Calculated properties

Calculations on the (0 0 1) face of Pb<sub>2</sub>SeTe in P-1, No. 2 (d<sub>slab</sub> = 7.3 Å) with LDA yield a valence band maximum below the vacuum level of 4.22 eV. Calculations on a neutral nitrogen vacancy (site 5 of 6) in W<sub>3</sub>Mo<sub>5</sub>N<sub>8</sub> in Cm, No. 8 (32-atom host supercell, chemical potentials taken from the elemental phases) with r2SCAN yield a formation energy of 2.22 eV. Calculations on the (1 0 0) face of In<sub>4</sub>GaAs<sub>5</sub> in Imm2, No. 44 (d<sub>slab</sub> = 8.6 Å) with PBEsol yield a conduction band minimum below the vacuum level of 3.98 eV. Calculations on HfTiSi<sub>2</sub>Ge<sub>2</sub> in P2, No. 3 with PBE yield a density of states within about 0.4 eV of the Fermi energy of 0.348 states/eV per atom. Calculations on LiBiBr<sub>4</sub> in C2/m, No. 12 with PBE+D3(BJ) yield an average layer spacing d<sub>avg</sub> of 6.343 angstrom. Calculations on a two-dimensional crystal of 1T'-tantalum(IV) telluride (2 monolayers) with rev-vdW-DF2 (remark: doubtful) yield a density of states within about 0.2 eV of the Fermi energy of 0.355 states/eV per atom. Calculations on a neutral boron vacancy (next to 3 N) in B<sub>3</sub>N<sub>2</sub>P in P3m1, No. 156 (24-atom host supercell, chemical potentials taken from the elemental phases) with r2SCAN+rVV10 (remark: doubtful: it includes the strain energy of another functional's geometry) yield a formation energy of 3.34 eV. Calculations on neutral antisite bismuth on the antimony sublattice in a sheet of BiSbTe<sub>3</sub> (20-atom host supercell) with SCAN yield a valence band maximum below the vacuum level of 5.37 eV. Calculations on a neutral carbon vacancy in ZrWAlC in P-6m2, No. 187 (32-atom host supercell) with r2SCAN yield a density of states within about 0.4 eV of the Fermi energy of 0.539 states/eV per atom. Calculations on fluorite-type lanthanum dihydride with PBEsol yield a volume of 14.6 A^3/atom. In experiments on it, the volume is 15.00 Å³/atom (diffraction). Calculations on Cl substituting for O (site 3 of 10) in Ta3VO10 in Pm (10% Cl) with RPBE yield a calculated largest energy gap near the Fermi level of 0.799 eV and a calculated ε(lowest unoccupied) − ε(highest occupied) of 0.000 eV. Calculations on a neutral zirconium vacancy in ZrPtSi in Pnma, No. 62 (24-atom host supercell) with r2SCAN yield an average displacement of first-nearest-neighbor atoms away from the defect site of -0.031 angstrom and a largest atomic shift in the host crystal of 0.125 angstrom.